We ran r²SCAN on TaW3Mo2 (space group Amm2) and found that its calculated band gap is 0.00 eV.

We ran r2SCAN+rVV10 on Cd1 O2 S1 Ti1 (space group P4/mmm) (on the lattice of PbTiO2S) and found that its calculated band gap is 0.00 eV.

When YSc2InN4 (space group P2/m) (-0.5% uniaxial strain along [001]) is calculated with GGA-PBEsol, the calculated band gap is 0.75 eV.

We ran PW91 on MnCo3 (space group Pm-3m) (remark: doubtful) and found that its calculated band gap is 0.00 eV.

In experiments on BiS2 (monoclinic high-pressure phase, C2/m), the band gap is 1.1 eV (powder, UV-Vis-NIR spectroscopy). We ran GGA-PBE on BiS2 (space group C2/m) (+0.8% uniaxial strain along [100]) and found that its calculated band gap is 1.05 eV.

We ran PBE+SOC on C2 Sc1 Ta1 (space group R-3m) and found that its calculated band gap is 0.00 eV.

When Hf5 N8 Nb3 (space group P2/m) is calculated with revPBE, the calculated band gap is 0.00 eV.

We ran r²SCAN on Pt1 Si2 Ti1 (space group P4/mmm) and found that its calculated band gap is 0.00 eV.

We ran GGA-PBEsol on Fe1 K1 Se2 (space group C2/c) (+1.5% biaxial strain in the (001) plane) and found that its calculated band gap is 0.30 eV.

We ran PBE0 on Mg2CdZnO4 (space group Pmm2) and found that its calculated band gap is 3.60 eV.

We ran HSE06@PBE on MgAl2O4 spinel (space group Fd-3m) and found that its calculated band gap is 7.07 eV.

We ran PBE0@PBE on In2GaAlN4 (space group P3m1) (+2.4% uniaxial strain along [0001], other dimensions held) and found that its calculated band gap is 1.89 eV.

Measurements on unstrained HfO2 (phase not stated) find a band gap of 5.65 eV (indirect). We ran HSE06@PBE on polar orthorhombic HfO2 (space group Pca21) (+0.8% uniaxial strain along [100]) and found that its calculated band gap is 6.28 eV.

When ordered InBr0.5I0.5 (space group Cm) (+2% biaxial strain in the (001) plane) is calculated with LAK (remark: doubtful: the k-points may have missed a band edge, or a crossing of bands), the calculated band gap is 0.92 eV.

When MoWO6 (space group P4mm) (+2.4% biaxial strain in the (110) plane, other dimensions held) is calculated with GGA-PBEsol (remark: doubtful: the cells may differ in a second way, such as a distortion that only some of them made, so their differences needn't come from the stated change), the calculated band gap is 0.43 eV.

We ran TPSS on HfTiN2 (space group C2/m) (C2/m order) and found that its calculated band gap is 0.00 eV.